TiMoCo6 (P-6m2), -3% biaxial strain in the (0001) plane | EAM (force field) | V/N 12 Å3/atom
LiCdInTe2Se (P1), P1-type order, 56% pairs of dissimilar atoms | DFT-HSE06 | energy per atom referenced to the Cm atomic arrangement 12.55 meV/atom
Ta7Ni (Pm-3) | DFT-PBEsol | DOS near EF (about ±0.2 eV) 1.224 states/eV per atom | Voigt–Reuss–Hill shear modulus 77.82 GPa | aggregate Young's modulus Y (VRH) 207.7 GPa | C11 338.9 GPa | C12 144.5 GPa | C44 67.04 GPa
BaSr2Hg4 (Immm) | DFT-r2SCAN | enthalpy of formation -0.6 eV per atom
HfPo (F-43m) | DFT-r2SCAN | density 8.846 g/cm^3 | average nearest-neighbor distance 2.869 angstrom | length of lattice vector a 6.626 angstrom | closest interatomic contact involving hafnium 2.869 angstrom
Co3Ga (Cmcm), FM spin arrangement | DFT-r2SCAN (remark: doubtful) | V/N 12 Å3/atom
ZrTi2Pt3Si3 (P3m1), +1% equibiaxial strain in (0001) | DFT-r2SCAN | hole effective mass (harmonic mean over directions) 0.621 m0 | total energy per atom referenced to zero strain 3.319 meV/atom | mean biaxial stress (tension positive) 3.102 GPa
Ir3CuZn4 (Pmmm) | DFT (LDA) | DOS near EF (about ±0.4 eV) 0.432 states/eV per atom
MgIrLi2 (P4/mmm) | RPA@r2SCAN (remark: doubtful: it includes the strain energy of another functional's geometry) | total-energy difference E − E_I4/mmm 17.80 meV/atom
rutile VO2, uniaxial strain ∥ [110]: +3% | DFT-PBEsol | V/N 10 Å3/atom; vs experiment: unstrained VO2 (P42/mnm): volume = 9.77 Å³/atom (diffraction)
TiW3S6Se2 (R-3m) | DFT-r2SCAN (remark: doubtful: two programs disagree under PBEsol) | R at 589 nm 27.06 % | k at 589 nm 1.421 | k at 193 nm 1.818
ScHfIrCo (F-43m), +2% biaxial strain in (110), no Poisson relaxation | DFT-r2SCAN | DOS near EF (about ±0.2 eV) 0.316 states/eV per atom | average Fermi velocity 5.071 10⁵ m/s | spin polarization near the Fermi level 69.29 % | maximum local spin moment 1.490 Bohr magnetons
NaH3NBr (P21) | DFT-PBEsol | hole effective mass (harmonic mean over directions) 3.198 m0
SrCu2O2 (I41/amd), +2% biaxial strain in (100), no Poisson relaxation | DFT-HSE06 | calculated smallest valence-to-conduction band gap at the same k-point 3.227 eV | hole effective mass (harmonic mean over directions) 0.959 m0 | total energy per atom referenced to zero strain 7.448 meV/atom | mean biaxial stress (tension positive) 3.752 GPa; vs experiment: unstrained SrCu2O2 (I41/amd): band gap = 3.3 eV (298 K)
CoNiV2Sb4 (P-31m) | DFT-PBEsol | enthalpy of formation -0.1 eV per atom
Ba2HfFeO6 (Fm-3m) | DFT-r2SCAN | DOS near EF (about ±0.2 eV) 0.150 states/eV per atom | spin polarization near the Fermi level 100 % | maximum local spin moment 3.541 Bohr magnetons
TaCo3 (P63/mmc) | DFT-PBEsol | enthalpy of formation -0.3 eV per atom
LiBa2CuAs2 (P-6m2) | N12 | enthalpy of formation -0.7 eV per atom
BaLaMn2S5 (P4/mmm), -1.5% equibiaxial strain in (001) | OFR2 | net spin moment 1.0 μB per atom
Cd2Zn5Te7 (R3m), +1% biaxial strain in the (0001) plane, other dimensions held | DFT-HSE06 | calculated smallest valence-to-conduction band gap at the same k-point 1.735 eV
ScSeCl (Pmmn), on the lattice of ScSCl | HSE06+D3 | average nearest-neighbor distance 2.513 angstrom | average distance from the Se site to its 4 nearest neighbors 2.632 angstrom
MnPt2PdCo2 (P4mm) | SevenNet-l3i5 (machine-learned potential) | enthalpy of formation -0.1 eV per atom
GaAlNBi (P3m1) | PET-MAD-S 1.6 (machine-learned potential) | enthalpy of formation -0.1 eV per atom
CoWAs2 (P63/mmc), constrained to the CoWP2 lattice | DFT-HSE06 | DOS near EF (about ±0.2 eV) 0.317 states/eV per atom